Simulation summary

When MoTiSi<sub>4</sub> (space group Amm2) is calculated with MS2 (remark: doubtful: it includes the strain energy of another functional's geometry), the energy of formation is -0.18 eV per atom.
When PbZnS<sub>2</sub> (space group P4/nmm) (at p = 2 GPa) is calculated with r2SCAN+rVV10, the density of states within about 0.2 eV of the Fermi level is 0.179 states/eV per atom.
We ran PET-MAD-S 1.6 (machine-learned potential) on CuGaTe2 (space group I41/amd) and found that its shear modulus (Hill average) is 29.31 GPa, its Young's modulus (Hill average) is 75.84 GPa, its energy relative to the I-42d structure is 266.4 meV/atom, its Poisson's ratio (Hill average) is 0.294, its longitudinal speed of sound in a polycrystal is 3.761 km/s and its transverse speed of sound in a polycrystal is 2.033 km/s. In experiments on CuGaTe2 (I-42d), the longitudinal speed of sound is 3.98 km/s (roughly, by ultrasonic pulses) and the transverse speed of sound is 2.072 km/s. In experiments on CuGaTe2 (chalcopyrite, I-42d), the Young's modulus is 60.4 GPa (ultrasound).
We ran GGA-PBE on GaAgOS (space group R3m) (remark: doubtful: it includes the strain energy of another functional's geometry) and found that its energy of formation is -0.53 eV per atom.